DFT results

| compound | space group | case | functional | remark | result | expt. |
|---|---|---|---|---|---|---|
| InGa5N6 | No. 8 | ε_[100] = +3%, uniaxial | MACE-MPA-0 (machine-learned potential) | - | E(ε) − E(0) 7.732 meV atom⁻¹; axial stress under uniaxial loading (tensile positive) 6.692 GPa | - |
| Li4AgF5 | No. 12 | - | HSE06@PBE | - | theoretical minimum direct energy gap 4.879 eV | - |
| Cs2LiFeF6 | P-3m1 | on the lattice of Rb2LiFeF6 | DFT-PBE | - | magnetic moment 0.50 μB per atom | - |
| HgCdOSe | No. 156 | - | DFT-PBEsol | - | cell volume per atom 22.0 A^3/atom | - |
| InAlGe | No. 194 | at p = 4 GPa | DFT-PBEsol | - | (V − V0)/V0 -12.59 % | - |
| TiAl | P-3m1 | - | DFT-PBEsol | - | cell volume per atom 16.4 A^3/atom | - |
| Mn5Si3-type Zr5Si3 | No. 193 | - | DFT-PBE | - | cell volume per atom 19.3 A^3/atom | volume = 18.71 Å³/atom (diffraction) |
| ordered AlP0.6As0.4 | No. 119 | - | PET-OMat-S+D3(BJ) (machine-learned potential) | - | E_f -0.51 eV atom⁻¹ | - |
| ZrSSe | - | sheet, +0.8% biaxial strain in its plane | HSE06@PBE | doubtful | electron affinity 4.62 eV | - |
| Ta5MoC3N3 | No. 156 | ε_[11-20] = +1%, uniaxial | PET-OMat-S (machine-learned potential) | - | E(ε) − E(0) 1.526 meV atom⁻¹; axial stress under uniaxial loading (tensile positive) 4.396 GPa | - |
| iron telluride | - | two-dimensional (2D) nanosheet | DFT-HSE06 | doubtful: this k-mesh is coarse for a metal | workfunction 4.89 eV | - |
| Mo3W5N8 | Cm | - | PET-OMat-S (machine-learned potential) | - | cell volume per atom 10.2 A^3/atom | - |
| Tm3Fe13B2 | No. 191 | - | DFT-PBE | - | lattice parameter a 4.993 Å; c-axis lattice parameter 10.98 Å | - |
| ordered Sn0.25Si0.75 | No. 160 | ε_[0001] = +1.5%, uniaxial | CHGNet 0.3.0 (machine-learned potential) | without LO-TO splitting | highest phonon wavenumber at q = 0 (without LO–TO splitting) 332 cm-1 | - |
| NaCd | No. 59 | ε = +2.4% along [100], all other strain components zero | MACE-MPA-0 (machine-learned potential) | doubtful: it relaxed to a cell whose proportions differ from the given one's by over 8% | E(ε) − E(0) 0.877 meV atom⁻¹; axial stress under uniaxial loading (tensile positive) 0.437 GPa | - |
| ZrSiO4 | P21212 | - | DFT-PBE | - | cell volume per atom 10.3 A^3/atom | ZrSiO4 (I41/amd): volume = 10.91 Å³/atom (diffraction) |
| Sr2InVO6 | Fm-3m | - | DFT-PBEsol | doubtful | harmonic average of the effective mass of holes over crystal directions 1.187 m₀ | - |
| GdPd2Al | No. 62 | - | PBE+U | - | magnetic moment 1.83 μB per atom | - |
| zirconium nitride | No. 194 | ε_biax = -1.5% in the (0001) plane | DFT-r2SCAN | - | cell volume per atom 11.8 A^3/atom | unstrained ZrN (Fm-3m): volume = 11.99 Å³/atom (diffraction) |
| SmLa | R-3m | +1.5% uniaxial strain along [1-100], other dimensions held | DFT-PBE | - | near-Fermi-level density of states (DOS, window half-width ≈ 0.2 eV) 4.454 states/eV per atom; electron spin polarization in an energy window around EF 64.79 %; highest spin magnetic moment among all atomic sites 5.635 Bohr magnetons; E(ε) − E(0) 0.784 meV atom⁻¹; axial stress under uniaxial loading (tensile positive) 0.660 GPa | - |
| Sr2HfSnO6 | No. 87 | - | DFT-PBEsol | doubtful | harmonic average of the effective mass of holes over crystal directions 2.293 m₀ | - |
| PbFCl-type BaFI | - | - | CHGNet 0.3.0 (machine-learned potential) | - | cell volume per atom 30.7 A^3/atom | volume = 28.74 Å³/atom (diffraction) |
| PbBr2 | P42/mnm | - | DFT-r2SCAN | - | cell volume per atom 38.6 A^3/atom | PbBr2 (Pnma): volume = 30.32 Å³/atom (diffraction) |
| PtPdSi | No. 156 | - | DFT (LDA) | doubtful: it includes the strain energy of another functional's geometry | E_f -0.64 eV atom⁻¹ | - |
| PbO | - | sheet, +0.5% uniaxial strain along a shortest lattice vector | DFT-PBEsol | - | valence band maximum below the vacuum level 4.69 eV | - |
| aluminum telluride | - | two-dimensional (2D) nanosheet | DFT-r2SCAN | - | valence band maximum below the vacuum level 5.55 eV | - |
| Ca2Au2Pb | No. 127 | - | DFT (LDA) | - | near-Fermi-level density of states (DOS, window half-width ≈ 0.2 eV) 0.416 states/eV per atom | - |
| matlockite PbFCl | - | - | DFT (LDA) | - | theoretical band gap 3.17 eV | band gap = 5.2 eV (single crystal, reflection spectroscopy) |
| BaW6O18 | No. 183 | ε_biax = +3% in the (0001) plane | DFT-PBE | - | near-Fermi-level density of states (DOS, window half-width ≈ 0.4 eV) 0.178 states/eV per atom | - |
| Na8Ag6Mn2O9 | No. 147 | - | PBE+U | - | lattice parameter a 6.779 Å; c-axis lattice parameter 9.525 Å | - |
| Sc2InBiO6 | No. 8 | - | DFT-PBE | - | theoretical band gap 2.46 eV | - |
| NbFe6Ge6 | No. 191 | - | SevenNet-0 (machine-learned potential) | - | E_f -0.21 eV atom⁻¹ | - |